RbNbO3 (P-1): calculated and measured properties

### Volume
| source | value | notes |
|---|---|---|
| expt. | 17.24 Å³/atom | diffraction |
| expt. | 17.27 Å³/atom | diffraction |
| DFT-PBE | 18.17 Å³/atom | calculated |
| DFT (r2SCAN) | 17.47 Å³/atom | calculated |
| r2SCAN+rVV10 | 17.87 Å³/atom | calculated |